DFT results

1. Ta3Mo2 [I4/mmm], (110) surface, 9.1 Å film: PBEsol electronic density of states near the Fermi level (within about 0.2 eV) 0.862 states/eV per atom
2. In₂Nb₅ (001) [C2/m], 14.7 Å film: WC work function 3.6 eV
3. Pt3AgCu8 [Pmmm], Cd substituting for Cu (site 4 of 5), 1 in 32: optPBE-vdW electronic density of states near the Fermi level (within about 0.4 eV) 0.402 states/eV per atom
4. ZnAuPd₂, (110) surface slab, about 9 Å thick, with Ag for the outermost Au: HSE03 electronic density of states near the Fermi level (within about 0.2 eV) 0.209 states/eV per atom
5. Hf₃La₂O₉ [I23], substitutional vanadium on the Hf site, 1 in 6: r2SCAN unit-cell parameter a 9.340 Å, average distance from the dopant site to its 6 nearest neighbors 1.963 Å, relative variation of the volume per atom -2.255 %
6. Au₂ScYGe₂ (112̄0) [P3m1], 8.7 Å film: rev-vdW-DF2 (remark: doubtful) work function 4.2 eV
7. FeMn₄Ta₅ (110) [P4/mmm], 6.4 Å film: r2SCAN (remark: doubtful) surface energy per unit area 2.9 J/m^2
8. Sn₂Rh₂Sr (101) [I4/mmm], 4.1 Å film: HSE06 work function 4.4 eV
9. Ga₂Mg₅Ba [Immm]: mBEEF electronic density of states near the Fermi level (within about 0.2 eV) 0.395 states/eV per atom
10. ordered Zr₀.₅Ti₀.₅TaSi₄ [Amm2], neutral Si_Ta center, 36-atom cell: r2SCAN average outward relaxation of the first-neighbor shell around the defect -0.030 Å, max. displacement of host atoms 0.189 Å
11. lanthanum oxide (La₂O₃) [Pnma]: MACE-MPA-0 (machine-learned potential) average volume per atom 16 Å3/atom [observed: La2O3 (Ia-3): volume 18.62 Å³/atom (diffraction)]
12. SnIn₂AgSr (100) [I4mm], 4.6 Å film: HSE06 work function 3.9 eV
13. Y₈As₄P₃S [R3̄m], neutral Va_Y center (next to 3 As, 2 P and 1 S), 32-atom cell: optB88-vdW electronic density of states near the Fermi level (within about 0.4 eV) 0.227 states/eV per atom
14. Al₅Ba₅Si [P6̄m2], Sr_Ba center (5-fold site), 1 in 15: r2SCAN ΔE_sub 0.0 eV
15. Cu₃TiS₄ [P4̄3m], neutral Cuᵢ center, 32-atom cell: HSE06 electronic density of states near the Fermi level (within about 0.4 eV) 0.567 states/eV per atom
16. ordered MgSn₀.₅Si₀.₅N₂ [P2₁]: HSE06 unit-cell parameter a 5.613 Å, length of lattice vector b 5.132 Å, lattice parameter c 6.701 Å
17. potassium tetrachloroaurate (KAuCl₄) [P2₁/c], (001) face, 12.0 Å film: PBEsol surface energy per unit area 0.1 J/m^2
18. ordered Mg₀.₅Cd₀.₅Te [Cm]: PET-OMAD-S+D3(BJ) (machine-learned potential) average volume per atom 33 Å3/atom
19. cesium tribromide (CsBr₃) [R3̄m]: PET-MAD-S 1.6 (machine-learned potential) average volume per atom 38 Å3/atom
20. TaTi₅Sb₂ [P4̄m2], neutral Ti_Ta center, 32-atom cell, from the pure elements: MACE-MPA-0 (machine-learned potential) formation enthalpy -0.2 eV
21. Ti₃SiGe₂ [P6₃/mmc], neutral Va_Ti center (next to 6 Ge), 36-atom cell: r2SCAN average outward relaxation of the first-neighbor shell around the defect -0.156 Å, max. displacement of host atoms 0.157 Å
22. Al₄FeLa (001) [Pmma], 6.9 Å film: PBEsol electronic density of states near the Fermi level (within about 0.2 eV) 0.804 states/eV per atom, spin polarization near E_F -11.76 %, highest spin magnetic moment among all atomic sites 1.123 μ_B
23. LiCuAg2Cl4 [I-42m]: PBEsol average volume per atom 22 Å3/atom
24. IrCr₅ (110) [P4/mmm], 6.0 Å film: SOGGA (remark: doubtful) work function 5.0 eV
25. ZnZr₂Mg₂ (001) [I4/mmm], 10.3 Å film: HSE06 computed VBM–CBM gap 0.0 eV
26. Cs2K2HgSb2 [R-3m], (11-20) surface, 6.1 Å film: TM ionization potential (IP) 2.4 eV
27. InPd₆Zr [P4/mmm]: r²SCAN+SOC computed VBM–CBM gap 0.0 eV
28. CaIn2Bi [P4/mmm], neutral In-on-Bi antisite, 32-atom cell: r2SCAN average outward relaxation of the first-neighbor shell around the defect -0.043 Å, max. displacement of host atoms 0.099 Å
29. zinc telluride (ZnTe): PBEsol computed VBM–CBM gap 1.3 eV [observed: band gap 2.3 eV (zincblende)]
30. Cu₄PdY₅ [P4/mmm], neutral Va_Pd center, 40-atom cell: r2SCAN electronic density of states near the Fermi level (within about 0.4 eV) 0.669 states/eV per atom
31. InGa7PSb7 [Cm], Si substituting for Ga (site 6 of 7), 1 in 14: HSE06 computed largest eigenvalue gap in the neighborhood of the Fermi level 0.451 eV, computed gap between the highest occupied and lowest unoccupied levels 0.000 eV
32. Zr2NbRh [P4/mmm], Ni substituting for Rh, 1 in 8: HSE06 ΔE_sub 1.3 eV